First-principles data

Q: What does r2SCAN give for Ga$_2$Ti$_6$P (No. 189)?
A: The a-axis length is 6.939 Å, the c lattice constant is 3.427 Å, the crystal density is 5.317 g/cc and the average nearest-neighbor distance is 2.580 Å.

Task: estimate the r2SCAN result for CuIn (P63/mmc) (+1.5% uniaxial strain along [1-100]).
Answer: a-axis length 4.211 Å, crystal density 7.953 g/cc, average nearest-neighbor distance 2.584 Å, maximum distance from Cu to its first-shell neighbors 2.711 Å and strain averaged over the two transverse directions -0.672 %

Task: estimate the HSE06 result for K$_2$BaSnI$_6$ (R3) (-1.6% axial strain in the [11$\bar{2}$0] direction).
Answer: a-axis length 8.728 Å, c lattice constant 22.76 Å, crystal density 3.676 g/cc, average nearest-neighbor distance 3.286 Å, minimum first-shell distance around Ba 3.420 Å and maximum distance from Ba to its first-shell neighbors 3.476 Å

Task: estimate the r2SCAN+D3(BJ) result for tantalum disulfide (No. 166).
Answer: a-axis length 3.362 Å, c lattice constant 18.13 Å, crystal density 6.878 g/cc, average nearest-neighbor distance 2.464 Å, minimum first-shell distance around Ta 2.464 Å and maximum distance from Ta to its first-shell neighbors 2.464 Å
When TaS2 (phase not stated) is measured, the density is 6.9 g/cm³.

Task: estimate the r2SCAN result for Ga$_3$NiZr$_2$ (No. 166).
Answer: a-axis length 5.220 Å, c lattice constant 12.28 Å, crystal density 7.741 g/cc, average nearest-neighbor distance 2.678 Å and avg. distance from Zr to its 16 NNs 3.054 Å

Q: What does r2SCAN give for silver gallium telluride (No. 115)?
A: The a-axis length is 4.333 Å, the c lattice constant is 6.535 Å, the crystal density is 5.857 g/cc and the average nearest-neighbor distance is 2.690 Å.
In the lab, AgGaTe2 (chalcopyrite, I-42d) shows a density of 6.05 g/cm³ (X-ray).

Q: What does HSE06 give for Ag2TeI4 (I4/m)?
A: The a-axis length is 8.413 Å, the c lattice constant is 7.868 Å, the crystal density is 5.075 g/cc, the average nearest-neighbor distance is 2.894 Å, the minimum first-shell distance around Ag is 2.880 Å and the maximum distance from Ag to its first-shell neighbors is 2.880 Å.

Q: What does r2SCAN give for CoMn (No. 221)?
A: The a-axis length is 2.841 Å, the crystal density is 8.245 g/cc, the average nearest-neighbor distance is 2.460 Å, the minimum first-shell distance around Co is 2.460 Å and the maximum distance from Co to its first-shell neighbors is 2.460 Å.

Task: estimate the r2SCAN result for MoCrTi (No. 74).
Answer: a-axis length 4.945 Å, lattice parameter b 5.153 Å, c lattice constant 7.071 Å, crystal density 7.219 g/cc and average nearest-neighbor distance 2.632 Å

Q: What does r2SCAN give for hafnium diselenide (No. 14)?
A: The a-axis length is 6.390 Å, the lattice parameter b is 6.682 Å, the c lattice constant is 6.633 Å, the crystal density is 7.987 g/cc, the average nearest-neighbor distance is 2.663 Å and the conventional unit-cell parameter β is 98.91 °.
When HfSe2 (P-3m1) is measured, the density is 7.46 g/cm³.

Q: What does r2SCAN give for wurtzite cadmium selenide (No. 186) (at 2 GPa)?
A: The a-axis length is 4.291 Å, the c lattice constant is 7.005 Å, the crystal density is 5.690 g/cc, the average nearest-neighbor distance is 2.626 Å, the minimum first-shell distance around Cd is 2.626 Å and the maximum distance from Cd to its first-shell neighbors is 2.631 Å.
When CdSe (P63mc) at ambient pressure is measured, a = 6.05 Å. When CdSe (cadmoselite, wurtzite type, P63mc) at ambient pressure is measured, the density is 5.66 g/cm³ (X-ray density).

Q: What does r2SCAN give for Al$_2$Ru$_3$Mo (No. 123)?
A: The a-axis length is 3.011 Å, the c lattice constant is 9.115 Å, the crystal density is 9.106 g/cc, the average nearest-neighbor distance is 2.598 Å and the avg. distance from Ru to its 13 NNs is 2.767 Å.

Q: What does r2SCAN give for Mg$_4$SSe$_3$ (No. 221) (at 12 GPa)?
A: The a-axis length is 5.169 Å, the crystal density is 4.403 g/cc, the average nearest-neighbor distance is 2.585 Å, the minimum first-shell distance around S is 2.585 Å, the maximum distance from S to its first-shell neighbors is 2.585 Å and the volumetric strain is -12.30 %.

Task: estimate the r2SCAN+D3(BJ) result for ZrSSe (No. 156) (at 1.5 GPa).
Answer: a-axis length 3.701 Å, c lattice constant 5.850 Å, crystal density 4.840 g/cc, average nearest-neighbor distance 2.594 Å, minimum first-shell distance around S 2.551 Å and maximum distance from S to its first-shell neighbors 2.551 Å

Task: estimate the PBEsol result for SnPb$_3$O$_6$ (No. 148).
Answer: a-axis length 5.936 Å, c lattice constant 14.17 Å, crystal density 9.632 g/cc and average nearest-neighbor distance 2.179 Å

Task: estimate the HSE06 result for BaZrO3 (P63/mmc).
Answer: a-axis length 5.999 Å, c lattice constant 14.78 Å, crystal density 5.984 g/cc, average nearest-neighbor distance 2.228 Å and avg. distance from Ba to its 9 NNs 2.964 Å
In experiments on BaZrO3 (perovskite type, Pm-3m), the density is 6.232 g/cm³ (X-ray cell volume).

Task: estimate the r2SCAN result for B2NP (P-4m2) (+3% biaxial strain in the (110) plane).
Answer: a-axis length 2.930 Å, c lattice constant 8.409 Å, crystal density 3.067 g/cc, average nearest-neighbor distance 1.779 Å, minimum first-shell distance around B 1.702 Å and maximum distance from B to its first-shell neighbors 1.915 Å

Task: estimate the PBEsol result for AgCNS (No. 15) (at 12 GPa).
Answer: a-axis length 7.451 Å, lattice parameter b 7.409 Å, c lattice constant 7.770 Å, crystal density 5.146 g/cc, average nearest-neighbor distance 1.511 Å and minimum first-shell distance around C 1.169 Å
When AgCNS (C2/c) is measured, a = 8.792, b = 7.998, c = 8.207 Å (293 K, X-ray diffraction, on the paper's own axes). When AgCNS (C2/c) at ambient pressure is measured, the density is 3.746 g/cm³.

Q: What does r2SCAN give for Sn$_2$Au$_2$LaBa (No. 164) (+0.5% [0001] uniaxial strain)?
A: The a-axis length is 4.818 Å, the c lattice constant is 8.652 Å, the crystal density is 8.664 g/cc, the average nearest-neighbor distance is 3.022 Å, the minimum first-shell distance around Ba is 3.682 Å and the maximum distance from Ba to its first-shell neighbors is 4.326 Å.

Q: What does r2SCAN give for ZnMg$_2$SSe$_2$ (No. 36)?
A: The a-axis length is 12.33 Å, the lattice parameter b is 7.062 Å, the c lattice constant is 6.575 Å, the crystal density is 3.526 g/cc and the average nearest-neighbor distance is 2.421 Å.

Q: What does HSE06+D3 give for cyclohexaselenium (selenium) (at 8 GPa)?
A: The a-axis length is 10.65 Å, the c lattice constant is 3.883 Å, the crystal density is 6.182 g/cc, the average nearest-neighbor distance is 2.350 Å, the minimum first-shell distance around Se is 2.350 Å and the maximum distance from Se to its first-shell neighbors is 2.350 Å.
Experiment gives Se (rhombohedral Se6 (cyclohexaselenium), R-3) at ambient pressure a density of 4.71 g/cm³ (293 K, X-ray density, X-ray diffraction). Experiment gives Se (rhombohedral, R-3) at ambient pressure a = 11.4 Å (X-ray diffraction).

Task: estimate the r2SCAN result for palmierite-type barium orthovanadate.
Answer: a-axis length 5.790 Å, c lattice constant 21.34 Å, crystal density 5.160 g/cc, average nearest-neighbor distance 1.929 Å, minimum first-shell distance around Ba 2.615 Å and maximum distance from Ba to its first-shell neighbors 2.953 Å
Experimentally, it has a = 5.781, c = 21.289 Å (powder X-ray diffraction) and a density of 5.14 g/cm³ (hexagonal, 298 K).

Q: What does r2SCAN give for TiVCN (No. 160) (at 2.5 GPa)?
A: The a-axis length is 2.955 Å, the c lattice constant is 14.56 Å, the crystal density is 5.647 g/cc, the average nearest-neighbor distance is 2.077 Å, the minimum first-shell distance around C is 2.052 Å and the maximum distance from C to its first-shell neighbors is 2.101 Å.

Task: estimate the HSE06 result for Ruddlesden-Popper Ba2SnO4 (I4/mmm).
Answer: a-axis length 4.154 Å, c lattice constant 13.26 Å, crystal density 6.637 g/cc and average nearest-neighbor distance 2.229 Å
Measurements on it find a = 4.146, c = 13.29 Å (powder X-ray diffraction). Measurements on Ba2SnO4 (I4/mmm) find a density of 6.4 g/cm³ (nanostructure, experimental, nanocrystalline powder, hydrostatic in toluene).